DFT results

TiFe (Pm-3m), +2.4% biaxial strain in the (001) plane by LDA (remark: doubtful) → density of states within about 0.2 eV of the Fermi level 0.356 states/eV per atom
In3MnF6 (P4/mnc) by PBE+U → volume 17.4 Å³/atom
SnGeSiN4 (P2_1/m), -1% equibiaxial strain in (001) by LDA → volume 12.6 Å³/atom
titanium oxide (TiO2) (P3_221), -1.5% equibiaxial strain in (0001) by PET-OMat-S+D3(BJ) (machine-learned potential) → volume 16.8 Å³/atom [experiment: unstrained TiO2 (P42/mnm): volume 10.39 Å³/atom (diffraction)]
CaMnSiO4 (Pnma) by PBE+U → lattice constant a 11.30 Å, lattice constant b 6.555 Å, lattice constant c 4.984 Å [experiment: b = 6.51 Å (Weissenberg X-ray diffraction, on the paper's own axes)]
rubidium cadmium fluoride (RbCdF3) (Pm-3m) by RPBE → volume 19.1 Å³/atom
wurtzite GeC (P63mc), at 4.5 GPa by WC → volume 11.8 Å³/atom
AlB2As2P (P3m1) by revTPSS → density of states within about 0.4 eV of the Fermi level 0.115 states/eV per atom
Sc-Mn-Ga compound ScMnGa3 (P4/mmm) by PBE → volume 16.4 Å³/atom
Mn-Fe-Co compound MnFe2Co (Pmmm) by SCAN → calculated band gap 0.00 eV
rock-salt ZrN by PBEsol → lattice constant a 4.552 Å, density 7.412 g/cm³, mean distance to the nearest neighbour 2.276 Å, shortest distance from Zr to its first shell of neighbours 2.276 Å, longest distance from Zr to its first shell of neighbours 2.276 Å [experiment: a = 4.575 Å, density 7.09 g/cm³ (cubic, 298 K)]
manganese gallium aluminum carbide (Mn4GaAlC2) (P-6m2) by SevenNet-0 (machine-learned potential) → bulk modulus 169 GPa
HfSiO4 (C2/c) by PBEsol → hole mass (harmonic mean over directions) 2.071 m_e
diamond (C), -0.5% equibiaxial strain in (001) by Tersoff (force field) → volume 5.6 Å³/atom [experiment: unstrained C (Fd-3m): volume 5.67 Å³/atom (303 K, diffraction)]
CoPdSi2 (P21) by PET-OMat-S (machine-learned potential) → shear modulus (Hill average) 52.94 GPa, Young's modulus (Hill average) 144.8 GPa, Poisson's ratio (Hill average) 0.367, longitudinal speed of sound in a polycrystal 5.880 km/s, transverse speed of sound in a polycrystal 2.692 km/s, elastic Debye temperature 388.2 K
SiO2 (C2/c), -2.25% uniaxial strain along [100] by HSE06@PBE → calculated band gap 7.65 eV [experiment: unstrained SiO2 (phase not stated): band gap 8.95 eV]